| Compound | Space group | Case | measured | Theory | Average volume per atom [Å³/atom] |
|---|---|---|---|---|---|
| FeSi-type OsSi | P213 | - | volume 13.22 Å³/atom (diffraction) | MACE-MPA-0 (machine-learned potential) | 13.5 |
| Hf₃Cu₄Ge₂ | P6̄2m, no. 189 | +2.4% axial strain in the [112̄0] direction | - | DFT (LDA) | 14.9 |